Calculated properties

[r²SCAN+SOC] La5CS4 [I4/m]: theoretical E_g = 0.00 eV
[GW (G0W0@r²SCAN)] CdCl2-type CoCl2, freestanding sheet, 1 layer: theoretical E_g = 4.78 eV [experimental value: CoCl2 (R-3m): band gap = 3.9 eV (film, 1 layer, scanning tunnelling spectroscopy at low temperature)]
[DFT (PBEsol)] Ge4 Nb1 Ni4 W3 [No. 6]: theoretical E_g = 0.00 eV
[HSE12] rock-salt InN: theoretical E_g = 1.38 eV [experimental value: InN (phase not stated): band gap = 0.7 eV (approximate, revised value)]
[HISS] (100) Ta1 Ti3 W4 surface [No. 35], 6.3 Å film: theoretical E_g = 0.00 eV
[TM] Na4SnSe4 [P-421c], (001) surface, 10.9 Å film: theoretical E_g = 1.86 eV [experimental value: bulk Na4SnSe4 (tetragonal): band gap = 2.17 eV (single crystal)]
[HSE06 hybrid DFT] Ag1 S2 Sc5 Se6 [No. 160]: theoretical E_g = 2.20 eV
[HSE06 hybrid DFT] Ge1 Sn1 Te3 [No. 162], freestanding sheet, 3 layers: theoretical E_g = 0.00 eV
[HSEsol] (10-10) Cu1 Pt2 Si2 Sr1 surface [No. 164], 14.4 Å film: theoretical E_g = 0.00 eV
[DFT (PBEsol)] Mo10 Ta4 Ti1 W1 [No. 65]: theoretical E_g = 0.00 eV
[HSE06 hybrid DFT] Au1 Pt4, (101) thin film, about 10 Å thick ({531} on the underlying cubic axes), with Pd for the outermost Pt: theoretical E_g = 0.00 eV
[r²SCAN+rVV10] (001) Co1 Ge2 Hf3 surface [No. 62], 5.1 Å film: theoretical E_g = 0.00 eV
[HSE06 hybrid DFT] (010) Cu2 Ni3 Sn2 surface [No. 8], 5.8 Å film: theoretical E_g = 0.00 eV
[HSE06 hybrid DFT] Hf1 Pd6 Sc1 [No. 123]: theoretical E_g = 0.00 eV
[HSE06 hybrid DFT] (110) Pd2 V1 Zn1 surface [No. 123], 3.9 Å film: theoretical E_g = 0.00 eV
[HSE06 hybrid DFT] (100) Gd1 Sc1 Si1 surface [No. 139], 4.2 Å film: theoretical E_g = 0.00 eV
[HSE06 hybrid DFT] (110) In2 O7 V2 surface [No. 12], 15.4 Å film (remark: doubtful: the cells may be in different spin or electronic states, so their differences needn't come from the stated change): theoretical E_g = 0.56 eV
[sX-LDA] (100) Cd2 S2 Te1 Zn1 surface [No. 44], 4.1 Å film: theoretical E_g = 2.45 eV
[HSE06 hybrid DFT] (100) C1 Si2 Sn1 surface [No. 42], 9.2 Å film: theoretical E_g = 1.20 eV
[r2SCAN meta-GGA] S1 Sb1 Sc4 Te3 [No. 8]: theoretical E_g = 0.00 eV
[r2SCAN meta-GGA] (110) Mo3 Ta1 Ti2 surface [No. 99], 6.7 Å film: theoretical E_g = 0.00 eV
[HISS] Ag2 Sn1, (100) thin film, about 7 Å thick: theoretical E_g = 0.00 eV
[HSE12s] CaBi2O4 [Fdd2], (010) surface, 8.9 Å film: theoretical E_g = 3.34 eV
[HSE06 hybrid DFT] Ag1 Ga2 Li1 S4 [No. 82]: theoretical E_g = 3.19 eV